Simulation summary

r²SCAN+rVV10 gives MgSiF6 (space group R-3, No. 148) a ΔHf of -3.65 eV atom⁻¹.

hybrid DFT (HSE06) gives BaCd2P2 (space group P-3m1, No. 164) a calculated lowest direct bandgap of 1.48 eV. In experiments on BaCd2P2 (P-3m1), the band gap is 1.46 eV (powder, photoluminescence).

DFT (r2SCAN) gives CsCuZrTe3 (space group Cmcm, No. 63) a ΔHf of -0.98 eV atom⁻¹.

r²SCAN+rVV10 predicts that Sr2NH (space group R-3m, No. 166) has a density ρ of 4.05 g/cm^3, an E_compound − E_competing phases of -36 meV atom⁻¹ and a crystal binding energy relative to isolated atoms of 3.56 eV atom⁻¹.

DFT (r2SCAN) predicts that ThBiAs (space group P4/nmm) has a ΔHf of -1.02 eV atom⁻¹.

DFT (r2SCAN) gives RuPtIn2Sn2 (space group R-3m, No. 166) a frequency of the highest optical mode at q = 0 neglecting LO–TO splitting of 178 cm^-1.

r²SCAN+rVV10 gives D022 TaPt3 a V/N of 15.4 A^3/atom. Experiment gives TaPt3 (Pmmn) a volume of 15.39 Å³/atom (diffraction).

DFT (r2SCAN) predicts that LiScIrAl (space group F-43m, No. 216) has a density ρ of 7.32 g/cm^3, an E_compound − E_competing phases of 28 meV atom⁻¹, a crystal binding energy relative to isolated atoms of 4.85 eV atom⁻¹ and a DOS at EF of 0.63 per eV per atom.

hybrid DFT (HSE06) gives Cs2HgS2 (space group Pbam, No. 55) a calculated energy band gap of 3.29 eV.

DFT (r2SCAN) gives Li2Sb (space group F-43m, No. 216) a width of the transparency window above the lowest plasmon of 1.31 eV, a width of the hyperbolic energy window of 0.00 eV, a C* value in CIELAB colour space of 85, a L* of 79, an a* (CIE 1976 L*a*b*) of 6 and a b* color value (+ yellow, − blue) of 84.

DFT (r2SCAN) predicts that Li2BeH4 (space group Pmn21) (no spin) has a density ρ of 0.68 g/cm^3 and a crystal binding energy relative to isolated atoms of 2.67 eV atom⁻¹.

DFT (r2SCAN) gives BaPbLaF7 (space group Imm2) a ΔHf of -3.79 eV atom⁻¹.

r²SCAN+D4 predicts that GaB2F7 (space group P1) has a density ρ of 2.75 g/cm^3.

HSE06+D3 predicts that La2Bi3Te3I9 (space group Cm, No. 8) has a calculated lowest direct bandgap of 2.08 eV, a density ρ of 6.14 g/cm^3 and an E_compound − E_competing phases of 49 meV atom⁻¹.

r²SCAN+rVV10 gives CuIn2Se3Br (space group P1, No. 1) a density ρ of 5.32 g/cm^3, an E_compound − E_competing phases of 71 meV atom⁻¹ and a crystal binding energy relative to isolated atoms of 3.31 eV atom⁻¹.

HSE06+D3 gives InSbS3 (space group Pnma, No. 62) a calculated lowest direct bandgap of 2.16 eV, a calculated band gap in the presence of spin-orbit coupling of 2.01 eV, a density ρ of 4.91 g/cm^3 and an E_compound − E_competing phases of -12 meV atom⁻¹.